First-principles data

SrNaAs (No. 189) by r2SCAN+rVV10 => rms displacement along one axis at 0 K (Na) 0.067 Å, rms displacement along one axis at 0 K (Sr) 0.045 Å, rms displacement along one axis at 0 K (As) 0.045 Å
K2ZnSiSe4 (Fddd), at 300 K by r2SCAN+rVV10 => lattice thermal conductivity within one 100 nm grain (a) 0.97 W/(m K), lattice thermal conductivity within one 100 nm grain (b) 0.32 W/(m K), lattice thermal conductivity within one 100 nm grain (c) 0.36 W/(m K)
CuGaSiSe4 (I-4), electrons by HSE06 + SOC => Seebeck coefficient at 900 K (doping 1e+18 per cm³) -537 μV/K, Seebeck coefficient at 900 K (doping 1e+19 per cm³) -346 μV/K, Seebeck coefficient at 900 K (doping 1e+20 per cm³) -197 μV/K, Seebeck coefficient at 900 K (doping 1e+21 per cm³) -106 μV/K
G-phase Ni₁₆Hf₆Si₇ by r²SCAN => highest phonon frequency 421 cm-1, mean phonon frequency 222 cm-1, Debye temperature of the mean phonon frequency 427 K, widest phonon gap 54 cm-1, zero point energy 41.4 meV/atom, isochoric specific heat at 298 K 0.294 J/(g K)
Na2PdCl4 (P4/ncc), at 300 K by r²SCAN => cubic forces at classical thermal displacements percent of harmonic 24, four phonon percent of heat carrying phonons scattering 10, tunnelling percent of conductivity 25
IrRuBa₂O₆ (No. 166) by r²SCAN (remark: has imaginary modes; may be too low, without LO-TO splitting) => highest phonon frequency 705 cm-1
Ba₂CuB₂O₆ (No. 12), at 600 K by r²SCAN => median speed (heat carriers along the best direction) 2.5 km/s, median lifetime (heat carriers along the best direction) 1.3 ps
Sr₃SiP₄ (No. 62) by r²SCAN => rms displacement at 298 K (Sr, a) 0.102 Å, rms displacement at 298 K (Sr, b) 0.094 Å, rms displacement at 298 K (Sr, c) 0.109 Å, rms displacement at 298 K (Si, a) 0.086 Å, rms displacement at 298 K (Si, b) 0.090 Å, rms displacement at 298 K (Si, c) 0.087 Å
Zn3MoN4 (Pmn21) by r²SCAN => volume 12.1 Å³ per atom; vs expt.: volume = 12.33 Å³/atom (295 K, diffraction)
Bi₂ZnCaSr (No. 36) by r2SCAN and r2SCAN+rVV10 => highest polar longitudinal frequency 230 cm-1
indium(II) sulfide (No. 187) by HSE06 + SOC => undoped Seebeck coefficient (900 K) -404 μV/K
MgZnPdO4 (Imma) by r²SCAN => volume 10.8 Å³ per atom
Bi₂Ni₄Hf₃Sb₂ (No. 121) by r²SCAN => electron Frohlich coupling 0.121, electron polaron binding 3.5 meV, electron polaron mass 0.38 m_e, hole Frohlich coupling 0.155, hole polaron binding 4.5 meV, hole polaron mass 0.55 m_e
TaSr₂Li₃N₄ (No. 58) by r²SCAN => mean phonon frequency (Li) 414 cm-1, mean phonon frequency (Sr) 130 cm-1, mean phonon frequency (Ta) 185 cm-1, mean phonon frequency (N) 442 cm-1
Bi₃SbTe₆ (No. 166), n-type carriers by HSE06 + SOC => Seebeck coefficient at 300 K (doping 1e+18 per cm³) -100 μV/K, Seebeck coefficient at 300 K (doping 1e+19 per cm³) -191 μV/K, Seebeck coefficient at 300 K (doping 1e+20 per cm³) -48 μV/K
CuY₄O₇ (No. 12) by r²SCAN => nearest neighbours (Cu–O) 1.92 Å, nearest neighbours (Y–O) 2.19 Å
Nd₂Li₂Si₃ (No. 63) by r²SCAN => electron phonon coupling lambda 0.17, three lowest branches share of lambda 11 %, superconducting temperature without 4f moments 0.00 K, superconducting temperature anisotropic without 4f moments 0.00 K, Sommerfeld coefficient with phonon enhancement 2.5 mJ/(K² mol of formula units), states of both spins at Fermi level 0.13 per eV per atom
MnC12N4H8Se2Cl2 (P-1) by r2SCAN+rVV10 and HSE06 => electronic permittivity 3.40, ionic permittivity 1.29, refractive index 1.84, birefringence 0.423, reflectance below the gap 0.088, electronic polarisability 37.1 Å³ per formula unit
Ga₂Mg₂SrN₄ (No. 8) by r²SCAN => largest longitudinal e 0.65 C/m², largest longitudinal d 5.2 pC/N, largest shear d 10.8 pC/N, size of hydrostatic d 1.3 pC/N, largest longitudinal g 36.7 mV m/N, largest thickness coupling k2 1.5 %
Li4IrO5 (P-1) by PBEsol+U => electronic permittivity 8.04, ionic permittivity 13.3, refractive index 2.84, birefringence 0.641, reflectance below the gap 0.229, electronic polarisability 14.6 Å³ per formula unit
GaS (C2/m) by r2SCAN+rVV10 => rms displacement along one axis at 0 K (Ga) 0.045 Å, rms displacement along one axis at 0 K (S) 0.051 Å
Zn₃HgS₄ (No. 215) by r²SCAN => mean phonon frequency (Hg) 63 cm-1, mean phonon frequency (Zn) 145 cm-1, mean phonon frequency (S) 266 cm-1
brownmillerite AlMnSr₂O₅ by r2SCAN+U => highest phonon frequency 863 cm-1, highest longitudinal phonon frequency at gamma 856 cm-1, mean phonon frequency 344 cm-1, Debye temperature of the mean phonon frequency 660 K, widest phonon gap 22 cm-1, zero point energy 64.0 meV/atom
Cs4Co3F10 (P-1) by r2SCAN+U => vibrational free energy (50 K) 35 meV/atom, vibrational free energy (100 K) 31 meV/atom, vibrational free energy (200 K) 11 meV/atom, vibrational free energy (298 K) -19 meV/atom, vibrational free energy (600 K) -153 meV/atom, vibrational free energy (1000 K) -389 meV/atom
CeMg2Si2-type Pd₂BaAs₂, p-type transport by r2SCAN + SOC (remark: The undoped crystal's own electrons and holes change the coefficient by 10 μV/K or more up to 10²¹ per cm³ at 300 K, up to 10²¹ at 600 K and up to 10²¹ at 900 K, and the second set's often at heavier doping and lower temperature too. Those values, of which some even have their sign reversed, hang on the overlap, and on giving electrons and holes the same relaxation time. r2SCAN can close a real gap) => Seebeck coefficient at 900 K (doping 1e+18 per cm³) -16 μV/K, Seebeck coefficient at 900 K (doping 1e+19 per cm³) -16 μV/K, Seebeck coefficient at 900 K (doping 1e+20 per cm³) -16 μV/K, Seebeck coefficient at 900 K (doping 1e+21 per cm³) -19 μV/K
orthorhombic gallium sesquiselenide, at 300 K by r2SCAN+rVV10 => cubic forces at classical thermal displacements percent of harmonic 18, four phonon percent of heat carrying phonons scattering 14, tunnelling percent of conductivity 1
Cr₃RbO₈ (No. 12) by r2SCAN+U => rms displacement at 298 K (O, a) 0.129 Å, rms displacement at 298 K (O, b) 0.121 Å, rms displacement at 298 K (O, c) 0.129 Å
RaAl4S7 (Pmn21) by r²SCAN => rms displacement along one axis at 0 K (Ra) 0.043 Å, rms displacement along one axis at 0 K (Al) 0.052 Å, rms displacement along one axis at 0 K (S) 0.055 Å
strontium disulfide (No. 140) by r²SCAN => static dielectric constant 9.4
C₄H₁₂BKO₁₂Sr (No. 1) by r²SCAN => powder d 0.51 pm/V, largest d with pump and harmonic polarised alike 0.97 pm/V, Miller ratio 0.175 pm/V
CdBiSe₂I (No. 12) by r2SCAN+rVV10 => isochoric specific heat at 298 K 0.201 J/(g K)
TiHf₃O₈ (No. 2) by r²SCAN => percent change of axes for 1 percent of volume (a) 0.39, percent change of axes for 1 percent of volume (b) 0.55, percent change of axes for 1 percent of volume (c) 0.06